Calculated properties

Pd2MnIn [Fm-3m]
functional: r²SCAN
remark: the magnetic order is undecided
maximum local moment m_max: 4.22 Bohr magnetons
saturation magnetisation μ_0M_s: 0.80 T
abs((N_↑ − N_↓)/(N_↑ + N_↓)) at EF: 18 %
energy change from FM to the most stable non-FM ordering: 1 meV per magnetic atom
lab value: ordered moment 4.3 μB (powder, for Mn, neutron diffraction)

PbS [Pnma], (011) surface
functional: r2SCAN+rVV10
surface energy σ: 0.28 J/m^2

Sb4S5 [P21]
functional: DD-RSH-CAM with spin-orbit coupling
calculated bandgap: 2.25 eV

Mg4CoCu3 [Pmm2]
functional: r²SCAN
net magnetization: 0.20 μB per atom

CrFeCo4Al2 [R-3m]
functional: r²SCAN
net magnetization: 1.01 μB per atom

Mn3Co4Ga (100) surface [I4/mmm]
functional: r²SCAN
surface energy σ: 2.22 J/m^2

B1 magnesium sulfide
functional: r2SCAN+rVV10
V/N: 17.4 Å³ per atom
lab value: volume 17.61 Å³/atom (diffraction)

CaNiGa2 (041) surface [Cmcm], ISPIN = 1
functional: r²SCAN
WF: 3.53 eV

ZnBeTe2 [I-42d]
functional: HSE06
calculated bandgap: 2.81 eV

Ge3SiO8 (10-10) surface [P3221]
functional: r²SCAN
remark: perhaps lowered by a distortion
surface energy σ: 1.55 J/m^2

aluminum antimonide
functional: HSEsol
heat of formation: -0.26 eV atom⁻¹
lab value: formation enthalpy -50.2 kJ/mol

DyNi4Si [Cmmm]
functional: r2SCAN, with independent particles
film k at 365 nm: 2.27
thin-film refractive index (n) at λ = 365 nm: 1.77

LiCrBr4 [P2/c]
functional: r2SCAN+rVV10
D_calc: 4.22 g/cm³
formation energy ΔEcp relative to the most competing phases: 9 meV atom⁻¹
cohesive energy: 3.16 eV atom⁻¹

AgCdGaTe3 [Cm], temperature: 300
functional: HSE06
κph at 300 K along the most thermally conductive direction, from the BTE at the HSE06 level: 2.45 W/mK
mean lattice contribution to the thermal conductivity at 300 K with all elements monoisotopic (Boltzmann equation, HSE06): 2.30 W/mK
HSE06-BTE ratio of four-phonon to total scattering for heat-conducting modes at T = 300 K: 21.3 %
MFP below which phonons contribute 50% of κ_lat at 300 K (HSE06, BTE): 97.2 nm
BTE-calculated a-axis lattice thermal conductivity κL at T = 300 K at the HSE06 level: 2.27 W/mK
b-axis lattice thermal conductivity at 300 K (HSE06, phonon BTE): 2.45 W/mK

MgHgTe2 [I-42d]
functional: DD-RSH-CAM with spin-orbit coupling
calculated bandgap: 1.73 eV

HfTa2P [I-4]
functional: r²SCAN
compression modulus: 200 GPa